Calculated properties

rhombohedral AuBaCaGa in R3m was studied in DFT-r2SCAN, where its ρλ along the c-axis equals 34.35 10⁻¹⁶ Ω m². cubic PtSbZn in F-43m was studied in DFT-HSE06, where its computed bandgap equals 0.0 eV. Within OFR2, delafossite CuO₂Sc in R-3m is found to have a volume of 13 Å³ per atom. In the lab, it shows a volume of 12.75 Å³/atom (diffraction). monoclinic Ag₄CdCu in C2/m was studied in r2SCAN+SOC, where its ΔH_f equals 0.0 eV per atom. hexagonal AgPt in P-6m2 was studied in DFT-r2SCAN (remark: without LO-TO splitting), where its highest-frequency Γ mode without LO–TO splitting equals 177 1/cm. Within DFT-r2SCAN, monoclinic Cu₃IrMg₆Rh₂ in C2/m (at 3 GPa) is found to have a density of states within about 0.4 eV of the Fermi energy of 0.312 states/eV per atom. Within DFT (LDA), trigonal AlMgPb₂Y in P3m1 is found to have a ΔH_f of -0.2 eV per atom. TiV2Sb in P42/mmc was studied in DFT-r2SCAN, where its density of states within about 0.2 eV of the Fermi energy equals 1.219 states/eV per atom. Within DFT-HSE06, orthorhombic B₄Ta₂Ti in Immm is found to have a density of states within about 0.2 eV of the Fermi energy of 0.146 states/eV per atom. Within SevenNet-0 (machine-learned potential), monoclinic CoGeZr₂ in P2₁/m is found to have a volume of 18 Å³ per atom. K3As in P63/mmc (on the lattice of K3P) was studied in DFT-HSE06, where its computed bandgap equals 0.8 eV. Within DFT-PBEsol, tetragonal CdKSb in P4/nmm is found to have a cell parameter a of 4.766 angstrom, a unit-cell parameter c of 8.222 angstrom, a density of 4.860 g cm⁻³ and a mean NN distance of 3.145 angstrom. When it is measured, a = 4.778, c = 8.277 Å (tetragonal, powder XRD).